Simulation summary

Experiment gives C18H24N2O4 (P-1) at ambient pressure a volume of 9.02 Å³/atom (93 K, diffraction).
Q: What does rVV10 give for C18H24N2O4 [P-1] (at 2 GPa)?
A: The average volume per atom is 7.7 Å³/atom.

Task: estimate the r2SCAN+rVV10 result for PbSnSe2 [Amm2] (ε_[010] = +1%, uniaxial).
Answer: average volume per atom 27.6 Å³/atom

Task: estimate the MACE-MPA-0 (machine-learned potential) result for Fe5PtCoNi3 [P4mm] ((001) plane strained biaxially by +1.6%).
Answer: average volume per atom 12.2 Å³/atom

Q: What does GGA-PBEsol give for Pb2Ge3Se5 [R-3m]?
A: The average volume per atom is 24.1 Å³/atom.

Task: estimate the LDA+U result for SrBi2PbO6 [R3].
Answer: average volume per atom 15.9 Å³/atom

Experimentally, unstrained C10H12N2O8S2 (P-1) has a volume of 10.53 Å³/atom (diffraction).
Q: What does PET-OMat-S+D3(BJ) (machine-learned potential) give for C10H12N2O8S2 [P-1] ((001) plane strained biaxially by +2%)?
A: The average volume per atom is 10.4 Å³/atom.

Task: estimate the GGA-PBEsol result for Mg2RuIn [P63/mmc].
Answer: average volume per atom 19.1 Å³/atom

Task: estimate the GGA-PBEsol result for Ca2Sr2SiGe [P-4m2].
Answer: average volume per atom 32.9 Å³/atom

Q: What does r2SCAN+D3(BJ) give for Zr3S4Te2 [P3m1] (at 6 GPa)?
A: The average volume per atom is 22.3 Å³/atom.

In experiments on GeO2 (P42/mnm), the volume is 9.20 Å³/atom (diffraction).
Task: estimate the PET-OMat-S (machine-learned potential) result for GeO2 [P6322].
Answer: average volume per atom 18.1 Å³/atom

Experimentally, unstrained TiAu (Pm-3m) has a volume of 17.23 Å³/atom (diffraction).
Q: What does rSCAN give for α-TiAu ((001) plane strained biaxially by -1%)?
A: The average volume per atom is 16.8 Å³/atom.

Task: estimate the r²SCAN result for Ga4Al3P6As [R3m] ((10-10) plane strained biaxially by -0.5%).
Answer: average volume per atom 20.5 Å³/atom

Q: What does EAM (force field) give for Fe5Pd [P-3m1]?
A: The average volume per atom is 12.5 Å³/atom.

Q: What does r²SCAN give for HfTiCo2Ge4 [P4mm]?
A: The average volume per atom is 15.0 Å³/atom.

Q: What does EAM (force field) give for Pt10NiPd [C2/m]?
A: The average volume per atom is 15.0 Å³/atom.

Q: What does r²SCAN give for YZr4TiGe4 [P4/m]?
A: The average volume per atom is 19.7 Å³/atom.

Task: estimate the GGA-PBEsol result for La2OSeF2 [R-3m] (under 16 GPa pressure).
Answer: average volume per atom 15.9 Å³/atom

In experiments on C6H14O5 (C2) at ambient pressure, the volume is 7.92 Å³/atom (296 K, diffraction).
Q: What does PET-OMat-S+D3(BJ) (machine-learned potential) give for C6H14O5 [C2] (at 4.5 GPa)?
A: The average volume per atom is 6.5 Å³/atom.

Q: What does GGA-PBEsol give for Y2TaNbO8 [Pnc2] (under 12 GPa pressure)?
A: The average volume per atom is 11.9 Å³/atom.

Q: What does PET-MAD-S 1.6+D3(BJ) (machine-learned potential) give for TeAs2 [P-3m1] (under 1.5 GPa pressure)?
A: The average volume per atom is 24.4 Å³/atom.

Task: estimate the r²SCAN result for Fe5Pb [P-3m1].
Answer: average volume per atom 13.9 Å³/atom

Experiment gives unstrained SiS2 (Ibam) a volume of 24.96 Å³/atom (diffraction).
Q: What does rev-vdW-DF2 give for orthorhombic SiS2 ((010) plane strained biaxially by -1.5%)?
A: The average volume per atom is 23.7 Å³/atom.

Task: estimate the HISS result for Nb5MnRh4 [P4/mmm].
Answer: average volume per atom 15.2 Å³/atom

Q: What does HSE06+D3(BJ) give for C2H6N4Se2 [P21/c] ((001) plane strained biaxially by +1%)?
A: The average volume per atom is 11.3 Å³/atom.

Task: estimate the PET-MAD-S 1.6 (machine-learned potential) result for V2CS [P63/mmc].
Answer: average volume per atom 11.4 Å³/atom

As measured, unstrained Li2O (Fm-3m) has a volume of 8.22 Å³/atom (diffraction).
Task: estimate the HSE result for anticotunnite Li2O ((100) plane strained biaxially by -1.5%).
Answer: average volume per atom 7.4 Å³/atom

Q: What does SevenNet-l3i5 (machine-learned potential) give for Ge2Te3 [P1]?
A: The average volume per atom is 30.9 Å³/atom.

Task: estimate the r²SCAN result for LiZrCoPb [P4/nmm].
Answer: average volume per atom 16.9 Å³/atom

Q: What does r²SCAN give for Y6Ru4ZnCd [P4/mmm] (ε_[001] = -1.5%, uniaxial)?
A: The average volume per atom is 21.1 Å³/atom.

Task: estimate the PET-OMat-S (machine-learned potential) result for Zn2Ge2PAs3 [P1] (chemically ordered, P1).
Answer: average volume per atom 22.9 Å³/atom

Q: What does rev-vdW-DF2 give for Hf3PtSe8 [P-3m1] ((0001) plane strained biaxially by -1.5%)?
A: The average volume per atom is 23.6 Å³/atom.

When Ni2Si (P63/mmc) is measured, the volume is 10.51 Å³/atom (diffraction).
Q: What does r²SCAN give for θ-Ni2Si [P63/mmc]?
A: The average volume per atom is 10.7 Å³/atom.